cubic zinc selenide by DFT (PBEsol) => theoretical band gap 1.24 eV; vs measured: band gap = 2.67 eV (cubic, 300 K)
Cu4KAsS4 (space group P21) by r2SCAN meta-GGA => volume 19.4 Å³/atom; vs measured: volume = 19.65 Å³/atom (293 K, diffraction)
NaSi3BO8 (space group P-1) by MS2 => lattice constant a 6.810 Å, lattice constant b 7.179 Å, lattice constant c 7.437 Å, cell angle α 115.17 degrees, cell angle β 100.76 degrees, cell angle γ 106.93 degrees; vs measured: a = 7.839, b = 12.373, c = 6.807 Å (triclinic feldspar, B ordered in T1o, single crystal, 300 K, C-1 setting, single-crystal X-ray diffraction, on the paper's own axes)
cubic BaSnO3 (space group Pm-3m) by BEEF-vdW => isotropic shear modulus 89.4 GPa, isotropic Young's modulus 218 GPa, isotropic Poisson's ratio 0.221, elastic constant C11 244 GPa, elastic constant C12 73.1 GPa, elastic constant C13 73.1 GPa; vs measured: shear modulus = 99.9 GPa (cubic, ceramic), Young's modulus = 244 GPa (cubic, ceramic, 298 K, about 95% dense), Poisson's ratio = 0.22 (ceramic, 298 K, 95% dense, derived from measured E and G)
rock-salt BaTe (space group Fm-3m) by DFT (PBE) => lattice constant a 7.066 Å; vs measured: a = 7 Å (cF8)
MnGeAs2 (space group I-42d), on the r2SCAN structure by LC-ωPBE => theoretical least direct gap 6.24 eV
yttrium scandium aluminum garnet (space group Ia-3d) by LAK => formation energy -3.70 eV/atom
monoclinic NaSbS2 (space group C2/c), on the r2SCAN structure by HSE06 hybrid DFT => theoretical least direct gap 1.59 eV; vs measured: NaSbS2 (alloy, Fm-3m): smallest direct gap = 2.0 eV (film, optical absorption)
chalcopyrite silver indium selenide by optB86b-vdW => volume 28.1 Å³/atom; vs measured: volume = 27.00 Å³/atom (diffraction)
Cs2CuNbSe4 (space group Fddd) by B3LYP => theoretical least direct gap 3.23 eV
lead chromate (space group P21/c) by DFT (PBE) => elastic constant C33 45.2 GPa, elastic constant C44 21.9 GPa, elastic constant C66 15.8 GPa
alpha-Cd3P2 (space group P42/nmc) by DFT (PBE) => formation energy -0.08 eV/atom; vs measured: formation enthalpy = -27.4 kcal/mol (298 K)